How well do first-principles methods describe HgO2 (Pbca)?

### Volume
| source | value | notes |
|---|---|---|
| measured | 14.62 Å³/atom | diffraction |
| r²SCAN+rVV10 | 14.52 Å³/atom | calculated |
| HSE06 | 15.92 Å³/atom | calculated |
| r²SCAN+D4 | 14.81 Å³/atom | calculated |